[DFT-PBEsol] La2B3C in Imm2 (remark: without LO-TO splitting): highest zone-center phonon frequency = 742 cm⁻¹
[PET-OMat-S (machine-learned potential)] VIrSn in F-43m (remark: without LO-TO splitting): highest zone-center phonon frequency = 195 cm⁻¹
[DFT-HSE06] TaVGa in Imma, No. 74, -1% biaxial strain in the (100) plane (remark: without LO-TO splitting): highest zone-center phonon frequency = 418 cm⁻¹
[DFT-PBEsol] LiO in P6̄m2, No. 187 (remark: without LO-TO splitting): highest zone-center phonon frequency = 839 cm⁻¹ [observed: LiO (P63/mmc): highest zone-centre phonon = 790 cm⁻¹ (powder, Raman)]
[PET-OMat-S (machine-learned potential)] Ga3AlN4 in R3m, +1.6% uniaxial strain along [11-20], other dimensions held (remark: without LO-TO splitting): highest zone-center phonon frequency = 742 cm⁻¹
[DFT-PBEsol] ZrNbRe₂ in P4/mmm, No. 123, +1.12% shear strain between [100] and [001] (remark: without LO-TO splitting): highest zone-center phonon frequency = 282 cm⁻¹
[rev-vdW-DF2] Re₂S₂SeTe in P3m1, No. 156 (remark: without LO-TO splitting): highest zone-center phonon frequency = 382 cm⁻¹
[rVV10] Bi₃AlS₆ in R3m, No. 160, on the lattice of Bi3AlSe6 (remark: without LO-TO splitting): highest zone-center phonon frequency = 293 cm⁻¹